perovskite PrGaO3: theory against experiment

Static dielectric constant. Calculations give 20.6 with r2SCANh and 21.2 with DFT-r2SCAN. Experiment gives 24 (low-frequency dielectric measurement).

Density. Calculations give 7.35 g/cm³ with DFT-HSE06, 7.34 g/cm³ with DFT-r2SCAN, 7.39 g/cm³ with r2SCAN+rVV10 and 7.4 g/cm³ with r2SCANh. Measurements give 7.399 g/cm³ (perovskite, from unit-cell volume).